Simulation summary

wurtzite InP (space group P63mc) / vdW-DF-C09 / bulk elastic modulus: 64 GPa; vs lab value: InP (F-43m): bulk modulus 71 GPa (from measured elastic constants)
GaNi2Al (space group Fm-3m, No. 225) / r2SCAN / bulk elastic modulus: 178 GPa
W (space group Im-3m) / LDA / bulk elastic modulus: 337 GPa; vs lab value: bulk modulus 311 GPa (bcc)
V5HfCN5 (space group P3m1, No. 156) / PET-OMAD-S (machine-learned potential) / bulk elastic modulus: 289 GPa
Cd4Zn2SeS5 (space group P3m1) / PBEsol / bulk elastic modulus: 63 GPa
beta-AgMgSb (space group P4/nmm, No. 129) / LDA / bulk elastic modulus: 66 GPa
Al3AsSb2 (space group Imm2) / PBEsol / bulk elastic modulus: 59 GPa
fcc Cu / PBEsol / bulk elastic modulus: 166 GPa; vs lab value: bulk modulus 137.8 GPa
Li3In (space group Fm-3m, No. 225) / PBE / bulk elastic modulus: 25 GPa
PbGe3 (space group P-4m2, No. 115) / PET-OMat-S (machine-learned potential) / bulk elastic modulus: 46 GPa
CdSiSe2 (space group P-6m2, No. 187) / LDA / bulk elastic modulus: 55 GPa
CuBiO3 (space group R-3c) / SevenNet-l3i5 (machine-learned potential) / bulk elastic modulus: 92 GPa
fluorite-type SnO2 / PET-OMat-S (machine-learned potential) / bulk elastic modulus: 175 GPa; vs lab value: SnO2 (rutile, P42/mnm): bulk modulus 218 GPa (K' assumed 7)
InPO4 (space group P3121) / MACE-MPA-0 (machine-learned potential) / bulk elastic modulus: 23 GPa; vs lab value: InPO4 (Cmcm): bulk modulus 97 GPa (powder, synchrotron XRD in a diamond anvil cell)
Ga4P3F3 (space group C2, No. 5) / PET-MAD-S 1.6 (machine-learned potential) / bulk elastic modulus: 56 GPa
fcc Au / AM05 / bulk elastic modulus: 173 GPa; vs lab value: bulk modulus 167 GPa (fcc, commercial purity)